Calculated properties

WOCl$_{4}$ (#2) / rVV10 / V/N 23.7 Å³ per atom [observed: WOCl4 (I4): volume = 23.94 Å³/atom (diffraction)]
ordered K$_{0.75}$Rb$_{0.25}$I (#65) / r2SCAN meta-GGA / V/N 46.1 Å³ per atom
Y2Ir2Cu (Immm), -4.5% uniaxial strain along [010] / r2SCAN meta-GGA / V/N 19.3 Å³ per atom
Rb$_{2}$CN$_{2}$ (#12) / DFT (PBEsol) / V/N 20.1 Å³ per atom
InTlAl3Sb5 (Imm2) / PET-OMat-S (machine-learned potential) / V/N 33.0 Å³ per atom
Au$_{2}$SiSe$_{3}$ (#36) / SCAN+rVV10 / V/N 25.2 Å³ per atom
intermetallic CaZr$_{2}$Ir$_{2}$ (#139) / r²SCAN+rVV10 / V/N 22.2 Å³ per atom
Ta$_{2}$TiSnS$_{8}$ (tantalum titanium tin sulfide) (#2) / rev-vdW-DF2 / V/N 20.9 Å³ per atom
Zr4AuIn3 (P4/mmm) / vdW-DF2 / V/N 23.2 Å³ per atom
Ca$_{2}$FeCo$_{3}$Si$_{2}$P$_{2}$ (#5), biaxially strained by -2.4% in the (001) plane / PET-MAD-S 1.6 (machine-learned potential) / V/N 13.6 Å³ per atom
c-BN, uniaxial strain ε = -1% along [111] / DFT-LDA / V/N 5.7 Å³ per atom [observed: unstrained BN (F-43m): volume = 5.91 Å³/atom (diffraction)]
stannite Cu$_{2}$HgSiTe$_{4}$ / PBE0+SOC / V/N 28.1 Å³ per atom
Zn$_{4}$S$_{2}$SeTe (#6), uniaxial strain ε = +1.6% along [100] / Stillinger-Weber (force field) / V/N 23.1 Å³ per atom
Sr$_{2}$GaBiO$_{6}$ (strontium gallium bismuth oxide) (#12) / r2SCAN meta-GGA / V/N 13.0 Å³ per atom
IrIn6 (P4/mmm), +1.5% biaxial strain in the (110) plane / DFT (PBEsol) / V/N 23.7 Å³ per atom
normal spinel Mg2SnO4 (Fd-3m) / r2SCAN meta-GGA / V/N 11.2 Å³ per atom
NbW$_{2}$C (niobium tungsten carbide) (#63) / PET-MAD-S 1.6 (machine-learned potential) / V/N 13.5 Å³ per atom
SnBi$_{4}$S$_{7}$ (tin bismuth sulfide) (#164) / rVV10 / V/N 26.6 Å³ per atom
TiSi$_{3}$C$_{4}$ (#115) / r2SCAN meta-GGA / V/N 11.0 Å³ per atom
HfTa2C3 (Immm) / DFT (PBEsol) / V/N 11.3 Å³ per atom
CaLa$_{2}$SnN (calcium lanthanum tin nitride) (#123) / r²SCAN+rVV10 / V/N 25.4 Å³ per atom
B11 TiAg (#129) / EAM (force field) / V/N 17.7 Å³ per atom [observed: TiAg (P4/mmm): volume = 17.17 Å³/atom (diffraction)]
MgGeN$_{2}$ (#122) / MACE-MPA-0 (machine-learned potential) / V/N 12.2 Å³ per atom
KFePb$_{2}$O$_{6}$ (potassium iron lead oxide) (#146) / r2SCAN meta-GGA (remark: not the ground state) / V/N 14.7 Å³ per atom